DFT results

r2SCAN meta-GGA run on tetragonal KInHf2O6 [P4/mmm, no. 123], at 7.5 GPa finished: lattice parameter along the a axis = 4.006 Å, unit-cell edge length c = 8.007 Å, crystal density = 7.843 g/cm³, nearest-neighbor distance averaged over all atoms = 2.151 Å, minimum first-shell coordination distance d_min of In = 2.613 Å, longest In bond length in the first coordination shell = 2.833 Å
PBE+D3(BJ) run on hexagonal NbWSe4 [P-6m2, no. 187], -1.2% biaxial strain in the (0001) plane finished: lattice parameter along the a axis = 3.308 Å, unit-cell edge length c = 12.71 Å, crystal density = 8.173 g/cm³, nearest-neighbor distance averaged over all atoms = 2.556 Å, minimum first-shell coordination distance d_min of W = 2.539 Å, longest W bond length in the first coordination shell = 2.539 Å
DFT (PBEsol) run on monoclinic TaNbO5 [P21/m, no. 11], at 16 GPa finished: lattice parameter along the a axis = 3.820 Å, cell length b = 3.742 Å, unit-cell edge length c = 12.63 Å, crystal density = 6.510 g/cm³, nearest-neighbor distance averaged over all atoms = 1.857 Å, minimum first-shell coordination distance d_min of Nb = 1.785 Å
DFT (PBEsol) run on MnP-type NiSi [Pnma, no. 62] finished: lattice parameter along the a axis = 5.133 Å, cell length b = 3.326 Å, unit-cell edge length c = 5.537 Å, crystal density = 6.098 g/cm³, nearest-neighbor distance averaged over all atoms = 2.265 Å, minimum first-shell coordination distance d_min of Ni = 2.265 Å; vs experiment: a = 5.175, b = 3.332, c = 5.609 Å (diffraction, on the paper's own axes), density 5.86 g/cm³ (B31 (MnP type))
DFT (PBE) run on orthorhombic Cs2Ge2Br3I3 [Pmmm, no. 47], at 1 GPa finished: lattice parameter along the a axis = 5.536 Å, cell length b = 5.781 Å, unit-cell edge length c = 11.84 Å, crystal density = 4.520 g/cm³, nearest-neighbor distance averaged over all atoms = 3.067 Å, minimum first-shell coordination distance d_min of Br = 2.768 Å
PBE+D3(BJ) run on Pt4S5Se3 [Pm] finished: lattice parameter along the a axis = 6.323 Å, cell length b = 3.651 Å, unit-cell edge length c = 9.504 Å, crystal density = 8.911 g/cm³, nearest-neighbor distance averaged over all atoms = 2.424 Å, angle between the a and c axes of the conventional cell = 90.09 deg
PBE+D3(BJ) run on monoclinic ordered MoS0.25Se1.75 [Pm, no. 6], -2.4% uniaxial strain along [100] finished: lattice parameter along the a axis = 5.507 Å, cell length b = 3.277 Å, unit-cell edge length c = 12.69 Å, crystal density = 7.020 g/cm³, nearest-neighbor distance averaged over all atoms = 2.478 Å, minimum first-shell coordination distance d_min of Se = 2.503 Å
DFT (PBE) run on FeSe, nanosheet (remark: doubtful) finished: lattice parameter along the a axis = 3.678 Å, nearest-neighbor distance averaged over all atoms = 2.304 Å, thickness excluding van der Waals radii = 2.774 Å, minimum first-shell coordination distance d_min of Fe = 2.304 Å, longest Fe bond length in the first coordination shell = 2.601 Å